Q: What does DFT-PBE give for a (100)-oriented InGa₂Al₂Sb₅ surface (space group Imm2) (thickness t = 4.5 Å)?
A: The electron affinity χ is 3.79 eV.

Q: What does PBE0@PBE give for CdZnTe₂ (space group R3m)?
A: The calculated energy band gap is 2.25 eV.

Task: estimate the Stillinger-Weber (force field) result for Hg₈Se₃STe₄ (space group P3m1).
Answer: Voigt–Reuss–Hill shear modulus 16.16 GPa, VRH-averaged elastic modulus E 43.54 GPa, c11 69.24 GPa, c12 37.72 GPa, c13 34.61 GPa and c33 75.04 GPa

Q: What does DFT-PBEsol give for a (110)-oriented SnGeO₄ surface (space group I4₁md) (thickness t = 4.6 Å)?
A: The electron affinity χ is 6.11 eV.

Q: What does DFT-PBE give for the (11-20) surface of Si3GeSn2 (space group P3m1) (4.2 Å film, hydrogen-capped)?
A: The electron affinity χ is 3.11 eV.

Q: What does DFT-PBE give for YNbO₄ (space group P2/c)?
A: The a-axis lattice constant is 5.134 Å, the lattice parameter b is 5.485 Å, the length of lattice vector c is 5.341 Å, the ρ_calc is 5.456 g/cm^3, the average nearest-neighbor distance is 1.978 Å and the angle β between the conventional lattice vectors a and c is 95.87 deg.
In the lab, YNbO4 (C2/c) shows a density of 5.52 g/cm³.

Q: What does HSE06@PBE give for a (001)-oriented SrCaGe surface (space group Pnma) (thickness t = 9.2 Å)?
A: The ionisation energy is 2.72 eV.

Q: What does DFT (r2SCAN) give for a (10-11)-oriented β-quartz-type BeF₂ surface (thickness t = 6.6 Å)?
A: The γ_surf is 0.66 J/m^2.

Q: What does r2SCAN+D3(BJ) give for a neutral O self-interstitial (Oᵢ) in Ga₃AlO₆ (space group Cm) (30-atom host supercell)?
A: The calculated largest spacing between adjacent energy levels near the Fermi level is 3.100 eV and the calculated occupied-unoccupied gap is 3.100 eV.
In the lab, Al0.5Ga1.5O3 (alloy, monoclinic beta, C2/m) shows a band gap of 5.15 eV (film, XPS energy loss onset).

Task: estimate the HSE06@PBE result for the (11-20) surface of Al2CO (space group P-6m2) (6.9 Å film).
Answer: electron affinity χ 2.63 eV

Task: estimate the PW91 result for Y₂LuScO₆ (space group R3).
Answer: calculated energy band gap 4.34 eV

Q: What does PET-MAD-S 1.6 (machine-learned potential) give for In₂AlGaAs₃Sb (space group Pmm2)?
A: The atomic volume is 27.0 Å³ per atom.

Task: estimate the DFT-PBEsol result for CsK₂TeH (space group P4/mmm).
Answer: ρ_calc 3.402 g/cm^3, average nearest-neighbor distance 2.957 Å, average nearest-neighbor distance around K (CN = 2) 2.710 Å and average nearest-neighbor distance around Cs (CN = 2) 2.823 Å

Q: What does B3LYP+D3(BJ)-ATM give for a (0001)-oriented ilmenite-type LiNbO₃ surface (thickness t = 18.9 Å)?
A: The ionisation energy is 8.00 eV.

Q: What does DFT-PBEsol give for a neutral Ti vacancy (V(Ti)) (site 1 of 2) in BaSrTi₂O₆ (space group P4mm) (30-atom cell, μi = μi(pure element))?
A: The defect formation energy is 14.89 eV.

Q: What does HSE06@PBE give for a (001)-oriented orthorhombic NaBF₄ surface (thickness t = 10.3 Å)?
A: The calculated Eg^dir is 10.32 eV.

Task: estimate the DFT (r2SCAN) result for a (100)-oriented RhNiAs surface (space group P4/nmm) (thickness t = 7.1 Å).
Answer: DOS within ~0.2 eV of EF 0.564 states/eV per atom

Task: estimate the DFT (LDA) result for a (10-10)-oriented wurtzite MgTe surface (space group P6₃mc) (thickness t = 15.8 Å) (remark: doubtful: it includes the strain energy of another functional's geometry).
Answer: γ_surf 0.38 J/m^2

Q: What does DFT-PBEsol give for a (111)-oriented FeIr₃ surface (space group Pm-3m) (thickness t = 8.7 Å) (remark: doubtful)?
A: The E_vac − EF is 5.53 eV.

Task: estimate the DFT-PBE result for orthorhombic MgSiN2 (space group Pna21).
Answer: heat of formation -1.19 eV/atom

Q: What does DFT-PBEsol give for a neutral C vacancy (V(C)) in Zr₄CN (space group Cmmm) (24-atom host supercell)?
A: The average outward displacement of the defect's nearest neighbors is 0.033 Å and the maximum displacement of a host atom from its unrelaxed position is 0.051 Å.

Task: estimate the DFT (r2SCAN) result for CoCu₂Ti (space group P4mm).
Answer: mean magnitude of the group velocity on the Fermi surface 3.037 10⁵ m/s

Task: estimate the DFT-PBEsol result for Mg₂Sn₃Ge₃O₈ (space group Pm).
Answer: electron effective mass m* 0.43 mₑ

Task: estimate the DFT (LDA) result for Pb at the Ga position (Pb(Ga)) in GaAl₃P₂As₂ (space group Pm) (site fraction 1/4).
Answer: calculated largest spacing between adjacent energy levels near the Fermi level 0.483 eV and calculated occupied-unoccupied gap 0.000 eV